Calculated properties

CsCl-type AgLa (under biaxial strain of +1% in the (001) plane) was studied in PET-MAD-S 1.6 (machine-learned potential), where its volume equals 27.4 Å³ per atom. As measured, unstrained AgLa (Pm-3m) has a volume of 26.58 Å³/atom (diffraction).